First-principles data

RbNaLiSb [R3m]
functional: PET-OMat-S (machine-learned potential)
remark: without LO-TO splitting
highest zone-center phonon: 279 cm⁻¹

MgLaPt<sub>2</sub>Zn<sub>2</sub> [#164]
functional: r2SCAN
remark: without LO-TO splitting
highest zone-center phonon: 249 cm⁻¹

SrO2 [Cmcm], -1% biaxial strain in the (001) plane
functional: r2SCAN
remark: without LO-TO splitting
highest zone-center phonon: 900 cm⁻¹
observed: unstrained SrO2 (I4/mmm): highest zone-centre phonon 865 cm⁻¹ (powder, Raman)

ordered TiPdNiIn<sub>0.5</sub>Al<sub>0.5</sub> [#115]
functional: PBEsol
remark: without LO-TO splitting
highest zone-center phonon: 313 cm⁻¹

Ca<sub>2</sub>AlTaO<sub>6</sub> [#225]
functional: PBEsol
remark: without LO-TO splitting
highest zone-center phonon: 910 cm⁻¹

Sr<sub>2</sub>InSi [#38]
functional: PET-OMAD-S (machine-learned potential)
remark: without LO-TO splitting
highest zone-center phonon: 241 cm⁻¹

CaGa<sub>3</sub>Al [#107], at 8 GPa
functional: PBEsol
remark: without LO-TO splitting
highest zone-center phonon: 411 cm⁻¹

KNaCdSiS<sub>2</sub>Se<sub>2</sub> [#1]
functional: PET-MAD-S 1.6 (machine-learned potential)
remark: without LO-TO splitting
highest zone-center phonon: 529 cm⁻¹

SnGe<sub>5</sub>P<sub>6</sub> [#8], at 6 GPa
functional: rVV10
remark: without LO-TO splitting
highest zone-center phonon: 375 cm⁻¹

MgAuIn [#216]
functional: LDA
remark: without LO-TO splitting
highest zone-center phonon: 214 cm⁻¹

CaNiPN [#129]
functional: HSE06
remark: without LO-TO splitting
highest zone-center phonon: 1015 cm⁻¹

TiAlC [#129]
functional: PBEsol
remark: without LO-TO splitting
highest zone-center phonon: 686 cm⁻¹

LaNiSi2 [R-3m], on the lattice of SrNiSi2
functional: MACE-MPA-0 (machine-learned potential)
remark: without LO-TO splitting
highest zone-center phonon: 306 cm⁻¹

LuInV2O8 [I-4m2]
functional: HSE06
remark: without LO-TO splitting
highest zone-center phonon: 959 cm⁻¹

WPt<sub>5</sub> [#189], [1-100] axis strained uniaxially by +1%
functional: SevenNet-0 (machine-learned potential)
remark: without LO-TO splitting
highest zone-center phonon: 126 cm⁻¹

Ba<sub>2</sub>CuO<sub>3</sub> [#71], [001] axis strained uniaxially by +1%
functional: PBEsol
remark: without LO-TO splitting
highest zone-center phonon: 454 cm⁻¹

ordered In<sub>2.5</sub>Ga<sub>0.5</sub>S<sub>4</sub> [#82]
functional: r2SCAN
remark: without LO-TO splitting
highest zone-center phonon: 320 cm⁻¹

KAuC<sub>2</sub> [#131]
functional: LDA
remark: doubtful: it relaxed to a cell whose proportions differ from the given one's by over 8%; without LO-TO splitting
highest zone-center phonon: 2061 cm⁻¹
observed: KAuC2 (P4/mmm): highest zone-centre phonon 1997 cm⁻¹ (powder, Raman)

InGa<sub>5</sub>P<sub>3</sub>Sb<sub>3</sub> [#156], at 3 GPa
functional: r2SCAN
remark: without LO-TO splitting
highest zone-center phonon: 374 cm⁻¹

AgCu<sub>2</sub>AsO<sub>4</sub> [#31]
functional: r2SCAN
remark: without LO-TO splitting
highest zone-center phonon: 808 cm⁻¹

ordered Ga<sub>0.75</sub>Al<sub>0.25</sub>As<sub>0.75</sub>Sb<sub>0.25</sub> [#160], [0001]–[1-100] shear strain: +1.2%
functional: GFN1-xTB (tight binding)
remark: without LO-TO splitting
highest zone-center phonon: 324 cm⁻¹

RhCu2 [C2/m]
functional: PET-OMat-S (machine-learned potential)
remark: without LO-TO splitting
highest zone-center phonon: 250 cm⁻¹

H<sub>2</sub>Hg<sub>2</sub>O<sub>3</sub> [#164], lattice fixed to that of H<sub>2</sub>Cd<sub>2</sub>O<sub>3</sub>
functional: HSE06+D3(BJ)
remark: without LO-TO splitting
highest zone-center phonon: 3848 cm⁻¹

Mg<sub>6</sub>ZnO<sub>7</sub> [#139], biaxial ε<sub>∥</sub> = +2.4%, (110) plane
functional: PBEsol
remark: without LO-TO splitting
highest zone-center phonon: 620 cm⁻¹